{"formula": "ErMnSi(102) slab", "sg": "Pnma, No. 62", "xc": "r2SCAN meta-GGA", "surface energy [J/m2]": 1.6}
{"formula": "BaGa2Sb2(011) slab", "sg": "Pnma, No. 62", "xc": "r2SCAN+rVV10", "surface energy [J/m2]": 0.6}
{"formula": "BiOS", "sg": "Cmce, No. 64", "xc": "HSE06 hybrid DFT", "calculated E_g^dir [eV]": 1.42, "calculated E_g^SOC [eV]": 0.46}
{"formula": "Ca3InO(100) slab", "sg": "Pm-3m, No. 221", "xc": "r2SCAN meta-GGA", "remark": "on the Ca2O side of (100), next to Ca", "kinetic barrier to dissociative adsorption of H2 gas with the r2SCAN meta-GGA [eV]": 0.302, "r2SCAN TS energy for H2 dissociation relative to the gas-phase molecule and clean surface [eV]": 0.30}
{"formula": "Ta5W", "sg": "C2/m", "xc": "r2SCAN+rVV10", "crystal density [g/cc]": 17.23, "energy above the lowest-energy combination of other phases [meV/atom]": 9, "cohesion energy [eV atom⁻¹]": 8.38, "density of states at the Fermi level [per eV per atom]": 1.02}
{"formula": "HfTa5N6", "sg": "P-62m, No. 189", "xc": "r2SCAN meta-GGA", "magnetization M [μB/atom]": 0.0}
{"formula": "Nb7Ru6B8(11-20) slab", "sg": "P6/m, No. 175", "xc": "r2SCAN meta-GGA", "vacuum work function [eV]": 4.5}
{"formula": "SrAgO2", "sg": "C2/m, No. 12", "xc": "HSE06 hybrid DFT", "calculated VBM–CBM gap [eV]": 1.9}
{"formula": "Zr3SnO8", "sg": "P2", "xc": "r2SCAN meta-GGA", "STH binding energy [eV]": 0.756, "STH level depth [eV]": 1.97}
{"formula": "SiF4(211) slab", "sg": "I-43m, No. 217", "xc": "r2SCAN+rVV10", "surface energy [J/m2]": 0.1}
{"formula": "AgVP2Se6", "sg": "P1, No. 1", "xc": "r2SCAN+rVV10", "integrated molar absorption coefficient of the strongest IR line [km/mol per formula unit]": 390, "volume-normalized sum of all IR mode intensities [km/mol per Å³]": 6.45, "strength of the most intense infrared absorption line normalised to the summed strength of all lines [%]": 26, "maximum zone-center phonon frequency without the nonanalytic correction [cm⁻¹]": 498, "expt.": "AgVP2Se6 (C2): highest zone-centre phonon 511 cm⁻¹ (295 K, Raman scattering)"}
{"formula": "NdNi6Ge4", "sg": "P-6m2", "xc": "r2SCAN meta-GGA", "remark": "4f moments left out", "magnetization M [μB/atom]": 0.0}
{"formula": "In3Ga5O12", "sg": "Cm, No. 8", "xc": "r2SCAN meta-GGA", "K_0 [GPa]": 159}
{"formula": "CaMg2Bi2", "sg": "P-3m1, No. 164", "xc": "r2SCAN+rVV10", "calculated VBM–CBM gap [eV]": 1.1}
{"formula": "NiMo2S4", "sg": "P-3m1, No. 164", "xc": "r2SCAN+rVV10", "exfoliation energy normalised by in-plane area [meV/Å²]": 25.6}
{"formula": "Zr(SO4)2", "sg": "Pnma", "xc": "r2SCAN meta-GGA", "K_0 [GPa]": 83}